Computed values

SnC (space group Fm-3m); PBE; theoretical density 7.851 g/cc; average nearest-neighbor distance ⟨d$_{NN}$⟩ 2.400 Å; a-axis lattice constant 4.800 Å; mean distance d$_{avg}$ of the 6 nearest atoms from the Sn site 2.400 Å
fcc nickel; PBE; theoretical density 8.942 g/cc; average nearest-neighbor distance ⟨d$_{NN}$⟩ 2.489 Å; a-axis lattice constant 3.520 Å; mean distance d$_{avg}$ of the 12 nearest atoms from the Ni site 2.489 Å; vs experiment: density = 8.8 g/cm³ (fcc, 293 K), a = 3.524 Å (cubic)
YAu$_2$Tl intermetallic (space group #225); r²SCAN; theoretical density 13.06 g/cc; average nearest-neighbor distance ⟨d$_{NN}$⟩ 3.050 Å; a-axis lattice constant 7.044 Å; mean distance d$_{avg}$ of the 8 nearest atoms from the Tl site 3.050 Å
SnSi3O8 (space group C2); PBE; theoretical density 2.820 g/cc; average nearest-neighbor distance ⟨d$_{NN}$⟩ 1.666 Å; a-axis lattice constant 7.312 Å; b lattice parameter 7.274 Å; length of lattice vector c 7.329 Å; cell angle beta (conventional cell) 90.38 degrees
CsYCr2O6 (space group P4/mmm); PBE; theoretical density 5.970 g/cc; average nearest-neighbor distance ⟨d$_{NN}$⟩ 2.074 Å; a-axis lattice constant 3.964 Å; length of lattice vector c 7.468 Å; mean distance d$_{avg}$ of the 12 nearest atoms from the Cs site 2.900 Å
Ca$_2$MnVO$_6$ (calcium manganese vanadium oxide) (space group #123); PBEsol; theoretical density 4.480 g/cc; average nearest-neighbor distance ⟨d$_{NN}$⟩ 2.005 Å; a-axis lattice constant 3.758 Å; length of lattice vector c 7.403 Å; mean distance d$_{avg}$ of the 12 nearest atoms from the Ca site 2.645 Å
LiAgAu$_2$Cl$_8$ (lithium silver gold chloride) (space group #2); PBE+D3(BJ); theoretical density 4.699 g/cc; a-axis lattice constant 3.952 Å; b lattice parameter 6.361 Å; length of lattice vector c 11.20 Å; Cl-site bond distance averaged over the first neighbor shell 2.516 Å
CdSn$_2$ZnO$_4$ (cadmium tin zinc oxide) (space group #107); PBE+D3(BJ); theoretical density 5.845 g/cc; average nearest-neighbor distance ⟨d$_{NN}$⟩ 2.090 Å; a-axis lattice constant 5.550 Å; length of lattice vector c 8.838 Å; mean distance d$_{avg}$ of the 4 nearest atoms from the Cd site 2.259 Å
cubic zirconium nitride, uniaxially strained by +3% along [001]; PBEsol; theoretical density 7.262 g/cc; average nearest-neighbor distance ⟨d$_{NN}$⟩ 2.266 Å; distance from zirconium to the closest atom in its first coordination shell 2.266 Å; distance from Zr to its farthest first-shell neighbor 2.344 Å; avg. transverse strain ε$_T$ -0.451 %; vs experiment: unstrained ZrN (fcc, Fm-3m): density = 7.09 g/cm³
Zr$_5$SiN$_8$ (space group #82); PBE; theoretical density 5.201 g/cc; average nearest-neighbor distance ⟨d$_{NN}$⟩ 1.938 Å; a-axis lattice constant 7.505 Å; length of lattice vector c 6.759 Å; mean distance d$_{avg}$ of the 4 nearest atoms from the Zr site 2.121 Å
Sr$_3$GeSe$_4$ (space group #221); PBEsol; theoretical density 4.824 g/cc; average nearest-neighbor distance ⟨d$_{NN}$⟩ 3.038 Å; a-axis lattice constant 6.075 Å; mean distance d$_{avg}$ of the 6 nearest atoms from the Sr site 3.038 Å
B$_4$N$_3$Sb (space group #12); rVV10; theoretical density 3.292 g/cc; average nearest-neighbor distance ⟨d$_{NN}$⟩ 1.557 Å; a-axis lattice constant 37.59 Å; b lattice parameter 2.579 Å; length of lattice vector c 4.332 Å; cell angle beta (conventional cell) 95.79 degrees
InNiSb2 (space group P-4m2); PBEsol; theoretical density 6.324 g/cc; average nearest-neighbor distance ⟨d$_{NN}$⟩ 2.543 Å; a-axis lattice constant 4.530 Å; length of lattice vector c 5.335 Å; mean distance d$_{avg}$ of the 4 nearest atoms from the Ni site 2.426 Å
Cu$_2$HgSnS$_4$ (copper mercury tin sulfide) (space group #82); PBE; theoretical density 5.396 g/cc; average nearest-neighbor distance ⟨d$_{NN}$⟩ 2.378 Å; a-axis lattice constant 5.600 Å; length of lattice vector c 11.28 Å; mean distance d$_{avg}$ of the 4 nearest atoms from the Hg site 2.596 Å; vs experiment: Cu2HgSnS4 (tetragonal, I-42m): density = 5.56 g/cm³ (directly measured, not X-ray)
rock-salt lutetium monotelluride; PBEsol; theoretical density 9.547 g/cc; average nearest-neighbor distance ⟨d$_{NN}$⟩ 2.974 Å; a-axis lattice constant 5.949 Å; mean distance d$_{avg}$ of the 6 nearest atoms from the Lu site 2.974 Å; vs experiment: a = 5.953 Å (NaCl type, 298 K)
V$_6$PtPd intermetallic (space group #200), +0.75% biaxial strain parallel to (001); PBEsol; theoretical density 9.303 g/cc; average nearest-neighbor distance ⟨d$_{NN}$⟩ 2.443 Å; distance from palladium to the closest atom in its first coordination shell 2.654 Å; distance from Pd to its farthest first-shell neighbor 2.676 Å; relative change in the (001) interplanar spacing -0.502 %
In$_3$LaB$_4$O$_{12}$ (space group #155); PBE; theoretical density 5.019 g/cc; average nearest-neighbor distance ⟨d$_{NN}$⟩ 1.552 Å; a-axis lattice constant 10.01 Å; length of lattice vector c 8.221 Å; mean distance d$_{avg}$ of the 6 nearest atoms from the In site 2.181 Å
Fe$_3$Pt$_2$Mn$_3$ intermetallic (space group #115); PBE (remark: not the ground state); theoretical density 10.97 g/cc; average nearest-neighbor distance ⟨d$_{NN}$⟩ 2.641 Å; a-axis lattice constant 3.867 Å; length of lattice vector c 7.316 Å; mean distance d$_{avg}$ of the 12 nearest atoms from the Mn site 2.693 Å
Fe$_2$PCl (space group #115); PBE; theoretical density 4.888 g/cc; average nearest-neighbor distance ⟨d$_{NN}$⟩ 2.267 Å; a-axis lattice constant 2.912 Å; length of lattice vector c 7.135 Å; mean distance d$_{avg}$ of the 4 nearest atoms from the Fe site 2.303 Å
IrNi3Si8 (space group P4/mmm); PBE; theoretical density 5.897 g/cc; average nearest-neighbor distance ⟨d$_{NN}$⟩ 2.367 Å; a-axis lattice constant 3.910 Å; length of lattice vector c 10.92 Å; mean distance d$_{avg}$ of the 8 nearest atoms from the Ir site 2.454 Å
face-centered cubic tantalum; PBE; theoretical density 15.94 g/cc; average nearest-neighbor distance ⟨d$_{NN}$⟩ 2.987 Å; a-axis lattice constant 4.224 Å; mean distance d$_{avg}$ of the 12 nearest atoms from the Ta site 2.987 Å; vs experiment: Ta (Im-3m): density = 16600 kg/m³ (at STP)
Cu$_4$CdZnSi$_2$Se$_8$ (space group #6); PBEsol; theoretical density 5.434 g/cc; average nearest-neighbor distance ⟨d$_{NN}$⟩ 2.352 Å; a-axis lattice constant 6.469 Å; b lattice parameter 7.845 Å; length of lattice vector c 6.745 Å; cell angle beta (conventional cell) 90.06 degrees
Ba$_2$ZrTiO$_6$ (barium zirconium titanium oxide) (space group #225), -2% biaxial strain parallel to (001); PBEsol; theoretical density 6.447 g/cc; average nearest-neighbor distance ⟨d$_{NN}$⟩ 2.138 Å; distance from zirconium to the closest atom in its first coordination shell 2.057 Å; distance from Zr to its farthest first-shell neighbor 2.114 Å; relative change in the (001) interplanar spacing 1.302 %
Pt$_3$NiGe$_2$Si$_2$ (space group #6); PBE; theoretical density 11.41 g/cc; average nearest-neighbor distance ⟨d$_{NN}$⟩ 2.425 Å; a-axis lattice constant 5.636 Å; b lattice parameter 3.613 Å; length of lattice vector c 6.040 Å; cell angle beta (conventional cell) 90.16 degrees
PbSiAs$_2$ (space group #160); PBE+D3(BJ); theoretical density 5.636 g/cc; average nearest-neighbor distance ⟨d$_{NN}$⟩ 2.458 Å; a-axis lattice constant 3.882 Å; length of lattice vector c 26.07 Å; mean distance d$_{avg}$ of the 4 nearest atoms from the Si site 2.430 Å
Zr$_2$Si$_4$CGe$_5$ (space group #156); PBEsol; theoretical density 4.799 g/cc; average nearest-neighbor distance ⟨d$_{NN}$⟩ 2.309 Å; a-axis lattice constant 3.491 Å; length of lattice vector c 21.96 Å; Zr-site bond distance averaged over the first neighbor shell 2.656 Å
InGaP$_2$ (indium gallium phosphide) (space group #166); r²SCAN; theoretical density 5.469 g/cc; average nearest-neighbor distance ⟨d$_{NN}$⟩ 2.618 Å; a-axis lattice constant 3.750 Å; length of lattice vector c 18.43 Å; mean distance d$_{avg}$ of the 6 nearest atoms from the P site 2.657 Å
Ti2NbS2Se4 (space group P3m1); rev-vdW-DF2; theoretical density 5.078 g/cc; average nearest-neighbor distance ⟨d$_{NN}$⟩ 2.512 Å; a-axis lattice constant 3.454 Å; length of lattice vector c 18.00 Å; mean distance d$_{avg}$ of the 6 nearest atoms from the Nb site 2.552 Å
delta-WN (space group P-6m2); PBE; theoretical density 15.83 g/cc; average nearest-neighbor distance ⟨d$_{NN}$⟩ 2.205 Å; a-axis lattice constant 2.867 Å; length of lattice vector c 2.914 Å; min. NN distance for W 2.205 Å; vs experiment: density = 15940 kg/m³ (hexagonal), a = 2.89, c = 2.83 Å (diffraction)
Ga$_4$Te$_3$Se (space group #164), P$\bar{3}$m1 site ordering, fraction of unlike pairs = 0%; r²SCAN+D3(BJ); theoretical density 5.309 g/cc; average nearest-neighbor distance ⟨d$_{NN}$⟩ 2.521 Å; a-axis lattice constant 3.998 Å; length of lattice vector c 33.47 Å
TiWN2 (space group P-6m2); PBEsol; theoretical density 11.07 g/cc; average nearest-neighbor distance ⟨d$_{NN}$⟩ 2.139 Å; a-axis lattice constant 2.843 Å; length of lattice vector c 5.565 Å; mean distance d$_{avg}$ of the 6 nearest atoms from the W site 2.127 Å
GeCuPF (space group P4/mmm); PBE; theoretical density 5.044 g/cc; average nearest-neighbor distance ⟨d$_{NN}$⟩ 2.232 Å; a-axis lattice constant 3.705 Å; length of lattice vector c 4.463 Å; mean distance d$_{avg}$ of the 2 nearest atoms from the Ge site 2.232 Å